Simulation summary

FrGaS2 (space group C2/c) was studied in optB86b-vdW, where its V/N equals 31.1 Å³/atom.
cinnabar CdTe ((10-10) in-plane biaxial strain of +1.2%) was studied in PET-MAD-S 1.6 (machine-learned potential), where its V/N equals 31.7 Å³/atom. Experiment gives unstrained CdTe (F-43m) a volume of 34.01 Å³/atom (diffraction).
Within PET-OMat-S (machine-learned potential), rhombohedral Sr3Zn3BiAs2H3 (space group R3, No. 146) (P = 7.5 GPa) is found to have a V/N of 17.8 Å³/atom.
NaBa4B3N6 (space group Im-3m) was studied in rVV10, where its V/N equals 18.0 Å³/atom. In the lab, it shows a volume of 17.72 Å³/atom (diffraction).
tetragonal ScNbGe (space group P4/nmm, No. 129) was studied in r2SCAN+D3(BJ), where its V/N equals 18.7 Å³/atom.
Within HSE06, tetragonal Ag2CoSiO4 (space group I-42m, No. 121) is found to have a V/N of 13.0 Å³/atom.
Within r2SCAN, trigonal Hg2Zn4S3Te3 (space group P3m1, No. 156) is found to have a V/N of 26.1 Å³/atom.
orthorhombic Ca6Ni2PdIn3 (space group Cmmm, No. 65) was studied in r2SCAN, where its V/N equals 24.2 Å³/atom.
Within PBEsol, triclinic LuAsSSe3 (space group P1, No. 1) is found to have a V/N of 22.8 Å³/atom.
D019 Mn3Ge (-2.25% uniaxial strain parallel to [0001]) was studied in r2SCAN, where its V/N equals 13.9 Å³/atom.
Within PET-OMat-S (machine-learned potential), orthorhombic RbHS (space group Cmcm, No. 63) (at 3 GPa, starting from the Cmcm structure) is found to have a V/N of 22.4 Å³/atom.
PbV2O6 (space group C2/m) was studied in r2SCAN, where its V/N equals 15.3 Å³/atom.
1T-TaSe2 was studied in r2SCAN+rVV10, where its V/N equals 22.1 Å³/atom. In the lab, TaSe2 (P63/mmc) shows a volume of 21.67 Å³/atom (diffraction).
tetragonal Rh2Cu (space group I4/mmm, No. 139) was studied in HISS, where its V/N equals 13.1 Å³/atom.
Within MS1, MgGeAs2 (space group I-42d) is found to have a V/N of 25.0 Å³/atom.
monoclinic Mg3Zn3S2Te3Se (space group Cm, No. 8) (+1% uniaxial strain parallel to [010]) was studied in PET-OMat-S (machine-learned potential), where its V/N equals 27.2 Å³/atom.